Calculated properties

Crystal & Space group & Method & Theoretical Eg^dir [eV] & Density ρ [g/cc] & experiment \\
\hline
LiBaF3 & Pm-3m & PBE0 & 9.50 & 5.25 & optical gap = 10.08 eV (single crystal, VUV absorption edge), density = 5.2 g/cm³ \\